Ca$_{2}$IrRhN$_{2}$ (#47) | PBEsol+DMFT | theoretical band gap 0.0 eV
zinc-blende boron phosphide, uniaxially strained by -3.6% along [001] | r2SCAN | density 3.051 g/cm³ | mean distance to the nearest neighbour 1.948 Å | shortest distance from B to its first shell of neighbours 1.948 Å | longest distance from B to its first shell of neighbours 1.948 Å | mean transverse strain 0.690 % [measured: unstrained BP (sphalerite, F-43m): density 2.9 g/cm³ (low-temperature form)]
Rb2KBr3 (P-3m1) | DD-RSH-CAM | theoretical smallest direct gap 7.499 eV
LuSc$_{2}$InN$_{4}$ (#47) | PBEsol (remark: without LO-TO splitting) | highest zone-center phonon frequency 603 cm⁻¹
Zr2WV3 (R-3m) | PET-OMat-S (machine-learned potential) (remark: without LO-TO splitting) | highest zone-center phonon frequency 287 cm⁻¹
W2PtPd3 (Pmm2) | EAM (force field) | volume 16 Å³ per atom
YGaF$_{6}$ (#225), biaxially strained by +2% in the (001) plane | DD-r²SCANH | theoretical band gap 12.8 eV
As$_{2}$Se$_{3}$ (arsenic triselenide) (#164), biaxially strained by +2.4% in the (0001) plane | SevenNet-l3i5+D3(BJ) (machine-learned potential) | volume 24 Å³ per atom [measured: unstrained As2Se3 (P21/c): volume 25.62 Å³/atom (diffraction)]